1. Mg2InGaI6 (10-1) surface (space group P21/m): r2SCAN+rVV10 surface energy per unit area 0.19 J/m2
2. YIn3S6 (space group P21/m): r²SCAN E_form -1.14 eV/atom
3. Na2AuAs (space group Cmcm): r2SCANh V/N 22.4 Å³ per atom
4. LaTi3NbN5 (space group Pmmn): r²SCAN E_form -1.64 eV/atom
5. SrCa2(O2)3 (space group C2/c): r²SCAN net magnetic moment μ 0.00 μB/atom
6. Fe5AlB4 (space group Pmmm): r²SCAN shear modulus G 150 GPa, Young's modulus (Y) 365 GPa
7. Y2CdSe4 (011) surface (space group Pnma): r2SCAN+rVV10 surface energy per unit area 0.71 J/m2
8. Zr3Pt4 (space group R-3), interstitial He: r²SCAN (remark: in a cell of 14 atoms) He binding energy (one added atom) -2.45 eV, partial atomic volume of a single added He atom 7.2 Å^3
9. MgS (space group F-43m): r2SCAN+rVV10 bulk elastic modulus 61 GPa; vs expt.: MgS (Fm-3m): bulk modulus = 78.9 GPa (powder, high-pressure equation of state)
10. tantalum mononitride (space group Amm2): r²SCAN ρ_calc 14.52 g/cc, formation energy with respect to competing phases 24 meV per atom, cohesive energy (E_coh) 7.71 eV/atom, DOS at the Fermi level 0.06 per eV per atom; vs expt.: TaN (hexagonal, P-62m): cohesive energy = 7.8 eV per atom (atomization enthalpy at 298 K, thermochemical cycle); TaN (phase not stated): density = 13.7 g/cm³
11. ZnSnSbP (11-1) surface (space group Cc): r2SCAN+rVV10 surface energy per unit area 0.74 J/m2
12. LuMn26Co27 (space group Pm-3m): r²SCAN shear modulus G 110 GPa, Young's modulus (Y) 278 GPa
13. Li2Ag8Be5Ge4SiS20 (space group I-4): r²SCAN ε∞ (r2SCAN) 5.91
14. Sr4BeSb2Te2 (space group P42/mmc): r2SCAN+rVV10 ρ_calc 4.78 g/cc, formation energy with respect to competing phases 33 meV per atom, cohesive energy (E_coh) 3.86 eV/atom
15. Sr2CuNi2GaTe2O12 (space group P-1): r2SCAN+U largest local moment 1.69 Bohr magnetons, saturation magnetic polarisation Js 0.00 T, energy of the lowest non-ferromagnetic order relative to the ferromagnetic state -4 meV per magnetic atom
16. Sc2Zr10Ga4C7Br (space group R3m): r²SCAN bulk elastic modulus 136 GPa